{"formula": "CuZn", "sg": "R-3m", "case": "(10-10) slab, t_film = 4.5 Å", "measured": "bulk CuZn (Pm-3m): band gap = 0 eV (metallic, no gap)", "xc": "GGA-PBEsol", "theoretical electronic band gap [eV]": 0.00}
{"formula": "AgIn", "sg": "C2/m", "case": "(100) slab, t_film = 9.6 Å", "xc": "GGA-PBEsol", "remark": "doubtful: the k-mesh, or the interpolation on it, may be too coarse", "vacuum work function [eV]": 4.18}
{"formula": "ordered AlP₀.₄As₀.₆", "sg": "R3m", "xc": "PBE+D3(BJ)", "theoretical smallest valence-to-conduction band gap at the same k-point [eV]": 2.010}
{"formula": "ScGaAl₂O₆", "sg": "R3", "xc": "MACE-MPA-0 (machine-learned potential)", "incompressibility [GPa]": 194}
{"formula": "TiSnSe₄", "sg": "P2/m", "xc": "GGA-PBE", "remark": "doubtful: it includes the strain energy of another functional's geometry", "formation energy from the elements [eV/atom]": -0.65}
{"formula": "InGa6AlN8", "sg": "Pm", "xc": "GGA-PBEsol", "cell parameter a [Å]": 5.225, "b [Å]": 3.210, "lattice parameter c [Å]": 11.18, "lattice angle β of the conventional cell [deg]": 90.12}
{"formula": "ordered Ge₀.₅Si₀.₅O₂", "sg": "Cmmm", "case": "(100) slab, t_film = 9.1 Å", "xc": "SCAN", "E_vac − E_CBM [eV]": 4.96}
{"formula": "B1 SrO", "measured": "band gap = 5.7 eV", "xc": "HSE06@PBE", "theoretical electronic band gap [eV]": 5.02}
{"formula": "Co2Si", "sg": "Pnma", "case": "(100) surface, 7.3 Å film", "xc": "GGA-PBE", "surface energy [J/m^2]": 2.30}
{"formula": "4H-Cu", "sg": "P63/mmc", "case": "(0001) surface, 18.7 Å film", "xc": "GGA-PBEsol", "mean density of states in a window of roughly ±0.2 eV centred on EF [states/eV per atom]": 0.329}
{"formula": "Ta2VCN2", "sg": "Amm2", "case": "(010) surface, 4.5 Å film", "xc": "DFT-LDA", "surface energy [J/m^2]": 3.84}
{"formula": "MgI₂", "case": "neutral I monovacancy in a sheet, iodine-rich, 36 atoms/cell", "xc": "GGA-PBEsol", "E_form [eV]": 3.43}
{"formula": "TaTe₄", "sg": "P4/mcc", "case": "(100) slab, t_film = 13.2 Å", "xc": "GGA-PBE", "mean distance to the closest neighbouring atom [Å]": 2.901, "distance between the top and bottom atomic planes of the slab [Å]": 10.89, "min. internuclear distance [Å]": 2.867}
{"formula": "HfZrO4", "sg": "Cmmm", "case": "neutral O vacancy (next to 2 Hf and 1 Zr), 24-atom cell, from the pure elements", "xc": "GGA-PBEsol", "remark": "doubtful: it includes the strain energy of another functional's geometry", "E_form [eV]": 7.13}
{"formula": "Na3AgIn2", "sg": "Fd-3m", "case": "Al substituting for In, 1 in 8", "xc": "GGA-PBEsol", "cell parameter a [Å]": 13.47, "average distance from the dopant site to its 12 nearest neighbors [Å]": 3.098, "change in average atomic volume [%]": -1.373}
{"formula": "orthorhombic MgSiN2", "sg": "Pna21", "case": "Ga substituting for Si, 1 in 8", "xc": "GGA-PBEsol", "cell parameter a [Å]": 5.339, "b [Å]": 6.487, "lattice parameter c [Å]": 5.020, "average distance from the dopant site to its 4 nearest neighbors [Å]": 1.915, "change in average atomic volume [%]": 1.979}
{"formula": "Sn₃S₄Se₂", "sg": "Cm", "xc": "PET-OMat-S+D3(BJ) (machine-learned potential)", "remark": "without LO-TO splitting", "ω_max(Γ) [1/cm]": 317}
{"formula": "BiSbSeTe₂", "sg": "P1", "case": "neutral Bi monovacancy (next to 1 Se and 5 Te), 30-atom supercell", "xc": "PBE+D3(BJ)", "average outward movement of the atoms coordinating the defect site [Å]": -0.061, "greatest distance moved by any host atom [Å]": 0.452}
{"formula": "ordered In₀.₅Al₀.₃₇₅Ga₀.₁₂₅P₀.₅As₀.₅", "sg": "P1", "xc": "r²SCAN+D3(BJ)", "remark": "doubtful: it includes the strain energy of another functional's geometry", "excess enthalpy over a mechanical mixture of I212121 InGaPAs and I212121 InAlPAs [meV atom⁻¹]": 0.569}
{"formula": "Nb₃MoN₄", "sg": "Pmm2", "xc": "SCAN", "mean density of states in a window of roughly ±0.4 eV centred on EF [states/eV per atom]": 0.230}
{"formula": "SeS", "sg": "P4/mmm", "xc": "vdW-DF2", "mean density of states in a window of roughly ±0.2 eV centred on EF [states/eV per atom]": 0.481, "average Fermi velocity [10⁵ m/s]": 14.35}
{"formula": "ordered CdS₀.₆Se₀.₄", "sg": "R3m", "xc": "SCAN", "theoretical electronic band gap [eV]": 1.10}
{"formula": "VMoC", "sg": "I-4m2", "xc": "DFT-LDA", "remark": "doubtful: it includes the strain energy of another functional's geometry", "formation energy from the elements [eV/atom]": -0.22}
{"formula": "antifluorite Mg2Sn", "sg": "Fm-3m", "case": "(110) surface, 11.9 Å film", "xc": "WC", "remark": "doubtful: it includes the strain energy of another functional's geometry", "surface energy [J/m^2]": 0.69}
{"formula": "Cu3In2AlO6", "sg": "C2/m", "case": "(100) surface, 7.0 Å film", "xc": "MACE-MPA-0 (machine-learned potential)", "surface energy [J/m^2]": 1.59}
{"formula": "zinc-blende HgSe", "sg": "F-43m", "case": "(110) surface, 11.1 Å film", "xc": "GGA-PBE", "mean distance to the closest neighbouring atom [Å]": 2.663, "distance between the top and bottom atomic planes of the slab [Å]": 9.229, "min. internuclear distance [Å]": 2.641}
{"formula": "HfGeSi₄N₈", "sg": "Pm", "xc": "GGA-PBE", "conduction-band effective mass [m₀]": 0.64}
{"formula": "Ga₆N₅P", "sg": "P3m1", "case": "substitutional C impurity at the N site (site 2 of 5), substituted fraction x = 1/15", "xc": "r²SCAN", "mean density of states in a window of roughly ±0.4 eV centred on EF [states/eV per atom]": 0.036}
{"formula": "ordered Mg₀.₅Cd₀.₂₅Zn₀.₂₅S", "sg": "I-42m", "case": "substitutional Sb impurity at the Zn site, (001)-oriented, in-plane biaxial strain of +1.2%, 1 of 4 sites doped", "xc": "rSCAN", "total magnetization of the cell [Bohr magnetons]": 1, "maximum spin magnetic moment on a single atom [Bohr magnetons]": 0.262}
{"formula": "delta′-NbN", "case": "substitutional Ta impurity at the Nb site, substituted fraction x = 1/18", "xc": "GGA-PBE", "mean density of states in a window of roughly ±0.4 eV centred on EF [states/eV per atom]": 0.210}
{"formula": "In3GaP4", "sg": "Amm2", "measured": "In0.75Ga0.25P (P63mc): band gap = 1.6 eV (nanostructure, 10 K, photoluminescence assigned to band-to-band emission)", "xc": "HSE06@PBE", "theoretical largest Eg near the Fermi energy [eV]": 1.234, "theoretical E_LUMO − E_HOMO [eV]": 1.234}
{"formula": "GaAl4As5", "sg": "Cm", "xc": "r²SCAN", "formation energy from the elements [eV/atom]": -0.60}